Crystal, Space group, System, measured, Theory, Remark, Volume [Å^3/atom]
S₂SeZn₃, R3m, +4.5% (0001) biaxial strain, -, DFT-r2SCAN, -, 21.9
Ag₂BInO₄, I4̄, -, -, WC, -, 12.4
beta-O₃W, Pbcn, under 9 GPa, O3W (P21/c) at ambient pressure: volume = 13.22 Å³/atom (diffraction), DFT-r2SCAN, -, 12.0
chalcopyrite CdGeAs2, I-42d, -, -, DFT-HSE06, -, 25.3
Au₈ScTa, P4/m, -, -, SG4, -, 17.0
MnGa2S4, I-4, -1.5% biaxial strain in the (001) plane, unstrained MnGa2S4 (C2/c): volume = 20.77 Å³/atom (diffraction), r²SCAN+rVV10, -, 21.1
C₃Ta₂Ti, Immm, -, -, DFT-PBEsol, -, 10.6
RhSnTi, P6₃/mmc, -, -, PBEsol+SOC, -, 16.4
Mg4Mn4Si3Ge, I4mm, +0.5% uniaxial strain along [110], -, HISS, not the ground state; doubtful, 18.6
Ni₆P₄Y, P6̄m2, -, -, SevenNet-l3i5 (machine-learned potential), -, 12.5
HgTe₂Zn, P4̄m2, -, -, DFT (LDA), -, 30.1
As₃CuZr₂, P4̄m2, -, -, r²SCAN+SOC, -, 18.5
AlGaYZn₂, F222, -, -, HSE12, -, 18.3
CdTi₂, C2/m, -, CdTi2 (I4/mmm): volume = 18.36 Å³/atom (diffraction), DFT-HSE06, -, 18.2
Ba₄Br₅Sb, Immm, -, -, PET-OMat-S+D3(BJ) (machine-learned potential), -, 41.8
Cd₃S₃TeZn, P3m1, +3% (0001) biaxial strain, -, BEEF-vdW, -, 28.5
In2O3, C2/m, -, In2O3 (R-3c): volume = 12.61 Å³/atom (diffraction), DFT-HSE06, -, 12.2
Lu2Sn2O7, Fd-3m, -, -, DFT-PBEsol, -, 12.4
ZnS, P3m1, -1% biaxial strain in the (10-10) plane, "unstrained ZnS (8-layer polytype, P63mc): volume = 19.71 Å³/atom (diffraction)", DFT-HSE06, -, 19.7
YPd2Al, P63/mmc, at 3 GPa, -, optB86b-vdW, -, 18.1
Ge₂Sn, P3̄m1, -1% (0001) biaxial strain, -, PET-OMat-S (machine-learned potential), -, 27.6
GaO, F4̄3m, -, -, PBEsol+D3, -, 13.5
MoW₇, P4/mmm, -, -, PET-OMAD-S (machine-learned potential), -, 15.7
AgGaMn₂Te₄, I4̄2m, -, -, HISS, -, 31.5